Simulation summary

compound  symmetry  case  experiment  functional  remark  result
MoSe2  -  Fe_Mo defect in a sheet, 25% Fe  -  r²SCAN  -  net magnetic moment of the simulation cell (spin only) 2 Bohr magnetons; largest atomic spin magnetic moment 2.601 Bohr magnetons
triclinic In2PO5  #2  -  -  MACE-MPA-0 (machine-learned potential)  -  bulk elastic modulus 87 GPa
bcc Fe  -  Ni_Fe defect, 12.5% Ni  -  GGA-PBE  -  lattice parameter along the a axis 2.853 Å; average of the 8 shortest interatomic distances from the doping site 2.471 Å; relative change in volume per atom 2.341 %
cassiterite (SnO2)  -  V_O^{×} defect, 24-atom cell, Sn-rich  -  SCAN  doubtful: it includes the strain energy of another functional's geometry  formation energy 1.9 eV
trigonal Al2CS  #156  (11-20) surface, 5.2 Å film  -  HSE06@PBE  -  theoretical lowest direct band-gap energy E_dir 1.657 eV
wurtzite AlN  P63mc  (11-20) surface, 7.8 Å film  AlN (wurtzite, P63mc): electron affinity = 1.9 eV (298 K)  r²SCAN  -  electron affinity 2.7 eV
tetragonal BaNbMnAs2  #119  -  -  GGA-PBEsol  -  heat of formation -0.7 eV per atom
PaSO  F-43m  (110) surface, 6.3 Å film  -  GGA-PBEsol  doubtful: the cells may differ in a second way, such as a distortion that only some of them made, so their differences needn't come from the stated change  workfunction 3.0 eV
Ti3VO8  C2/m  neutral V-on-Ti antisite (site 1 of 2), 36-atom cell  -  GGA-PBEsol  -  density of states within about 0.4 eV of the Fermi energy 0.328 states/eV per atom; spin polarization P close to the Fermi level 83.43 %; net magnetic moment of the simulation cell (spin only) 3.999 Bohr magnetons; largest atomic spin magnetic moment 0.805 Bohr magnetons
monoclinic ordered Hf0.6Zr0.4S2  #12  -  -  SevenNet-l3i5+D3(BJ) (machine-learned potential)  -  lowest optical-branch frequency at the BZ center (negative for an imaginary mode) 38.11 cm^-1
InF3  R-3m  -  -  GGA-PBEsol  -  arithmetic mean of the Voigt and Reuss shear moduli 35.57 GPa; Young's modulus E in the Hill approximation 94.66 GPa; elastic modulus C11 142.9 GPa; elastic modulus C12 53.99 GPa; elastic modulus C13 83.62 GPa; elastic modulus C33 109.7 GPa
trigonal Mo2Cr2CN3  #156  -  -  TPSS  -  density of states within about 0.4 eV of the Fermi energy 0.497 states/eV per atom
monoclinic La5YO9  #8  V_La^{×} defect (site 1 of 5), 45-atom cell, from the pure elements  -  SevenNet-l3i5 (machine-learned potential)  -  formation energy 11.3 eV
Fe5Ni  Cmmm  -  -  EAM (force field)  -  arithmetic mean of the Voigt and Reuss shear moduli 70.06 GPa; Young's modulus E in the Hill approximation 184.0 GPa; ν_H 0.313; polycrystalline longitudinal sound velocity 5.674 km s⁻¹; S-wave velocity of the polycrystalline material 2.960 km s⁻¹; Debye temperature from elastic constants 434.4 K
Pb2SeTe  R-3m  (11-20) surface, 4.4 Å film  bulk PbSe0.5Te0.5 (alloy, Fm-3m): band gap = 0.3 eV (300 K, optical gap)  DFT-LDA  -  theoretical bandgap 1.3 eV
rhombohedral Ni3SnPbS2  #166  -  -  SevenNet-0 (machine-learned potential)  -  bulk elastic modulus 55 GPa